Computed values

[MACE-MPA-0 (machine-learned potential)] monoclinic ordered NiGe0.25Si0.75 (P21) (remark: without LO-TO splitting): highest Γ-point phonon frequency = 366 cm^-1
[PET-OMat-S+D3(BJ) (machine-learned potential)] cubic Ba2SnTiO6 (Fm-3m), +2% (001) biaxial strain, out-of-plane dimension fixed (remark: without LO-TO splitting): highest Γ-point phonon frequency = 689 cm^-1
[DFT (PBEsol)] trigonal Ga2CS (P3m1) (remark: without LO-TO splitting): highest Γ-point phonon frequency = 622 cm^-1
[MACE-MPA-0 (machine-learned potential)] CuSbS2O8 (Pm) (remark: without LO-TO splitting): highest Γ-point phonon frequency = 1138 cm^-1
[SevenNet-l3i5 (machine-learned potential)] WC-type niobium(III) nitride (P-6m2), +1.5% (11-20) biaxial strain, out-of-plane dimension fixed (remark: without LO-TO splitting): highest Γ-point phonon frequency = 511 cm^-1
[PET-OMat-S (machine-learned potential)] tetragonal Pb3Hf3Al2C2 (P-4m2) (remark: without LO-TO splitting): highest Γ-point phonon frequency = 591 cm^-1
[r2SCAN meta-GGA] orthorhombic ordered Sc0.75Al0.25N (Pmmm) (remark: without LO-TO splitting): highest Γ-point phonon frequency = 699 cm^-1
[DFT (PBE)] HgMgS2 (P3m1), +1% uniaxial strain along [0001] (remark: without LO-TO splitting): highest Γ-point phonon frequency = 310 cm^-1
[rev-vdW-DF2] orthorhombic TaW (Cmmm), biaxially strained by +2.4% in the (001) plane (remark: without LO-TO splitting): highest Γ-point phonon frequency = 187 cm^-1
[DFT-LDA] ScInN2 (P4/mmm) (remark: without LO-TO splitting): highest Γ-point phonon frequency = 520 cm^-1
[PBE+D3(BJ)] 1T-HfSe2 (P-3m1) (remark: without LO-TO splitting): highest Γ-point phonon frequency = 219 cm^-1
[revPBE] CuAu-type NiPt (remark: without LO-TO splitting): highest Γ-point phonon frequency = 230 cm^-1
[DFT (PBE)] GeBi2Te4, sheet (remark: without LO-TO splitting): highest Γ-point phonon frequency = 148 cm^-1
[DFT (PBE)] tetragonal Y2AlInN4 (I-4m2) (remark: without LO-TO splitting): highest Γ-point phonon frequency = 578 cm^-1
[revPBE] gallium monoarsenide (GaAs), +3% (001) biaxial strain, out-of-plane dimension fixed (remark: without LO-TO splitting): highest Γ-point phonon frequency = 234 cm^-1 [measured: unstrained GaAs (F-43m): highest zone-centre phonon = 269 cm⁻¹ (far-infrared ellipsometry)]
[vdW-DF-cx] K2PdC2 (P-3m1), +2.4% uniaxial strain along [0001] (remark: without LO-TO splitting): highest Γ-point phonon frequency = 1758 cm^-1 [measured: unstrained K2PdC2 (P-3m1): highest zone-centre phonon = 1850 cm⁻¹ (powder, Raman)]